How well do first-principles methods describe NiAs-type CrSe (P63/mmc)?

Density
- calculated, DFT-r2SCAN: 5.65 g/cm³
- calculated, r2SCAN+rVV10: 5.72 g/cm³
- experiment: 6.1 g/cm³ (hexagonal, 298 K)

Volume
- calculated, DFT-r2SCAN: 19.25 Å³/atom
- calculated, r2SCAN+rVV10: 19 Å³/atom
- experiment: 17.69 Å³/atom (diffraction)
- experiment: 17.97 Å³/atom (diffraction)